Calculated properties

At the rev-vdW-DF2 level, a 2D sheet of Ta$_2$CSeTe (remark: doubtful) shows a WF of 5.2 eV. At the r²SCAN level, IrCo$_3$ (Imm2) shows an electronic density of states near the Fermi level (within about 0.4 eV) of 0.853 states/eV per atom, an electron spin polarization in an energy window around E$_F$ of -44.61 % and a highest spin magnetic moment among all atomic sites of 1.941 μB. At the HSE06 level, CoRuCuAl2 (Pmn21) (2 + 2 superlattice) shows a net magnetization of 0.3 μ_B/atom. According to r²SCAN, WIr$_2$Pt$_2$ (P4/m) (1:1 superlattice) has an electronic density of states near the Fermi level (within about 0.4 eV) of 0.945 states/eV per atom. According to GGA-PBEsol, KTaO3 (Pm-3m) has a mean atomic volume of 13 Å³/atom. As measured, it has a volume of 12.69 Å³/atom (298 K, diffraction). According to HSE06+D3, a 2D sheet of Ca$_2$In$_2$S$_5$ (two stacked monolayers, same orientation, sulfur above deeper-lying sulfur) has a computed bandgap energy of 1.8 eV. At the GGA-PBEsol level, Cs$_2$AuCuTeSe (Cm) (1:1 superlattice) shows a ΔE$_f$ of -0.7 eV per atom. According to BEEF-vdW, Co2ZrGe2 (I4/mmm) has an electronic density of states near the Fermi level (within about 0.4 eV) of 0.711 states/eV per atom. At the r²SCAN level, SrZnIn$_2$Sn (I4mm) shows a unit cell dimension a of 4.785 Å, a lattice parameter c of 11.62 Å, a crystal density of 6.260 g/cc, an average nearest-neighbor distance of 2.863 Å and a nearest-neighbor distance averaged over Sn atoms of 2.625 Å. At the r²SCAN level, WFeCo4 (F-43m) (remark: doubtful: it includes the strain energy of another functional's geometry) shows a ΔE$_f$ of 0.2 eV per atom. According to HSE06, WC-type TaC (P-6m2) (remark: doubtful: it includes the strain energy of another functional's geometry) has a ΔE$_f$ of -0.2 eV per atom. Measurements on TaC (Fm-3m) find a formation enthalpy of -35 kcal/mol (298 K). According to r²SCAN, Ir$_4$CoPtNi$_2$ (P-4m2) (1:1 superlattice) has a mean atomic volume of 13 Å³/atom.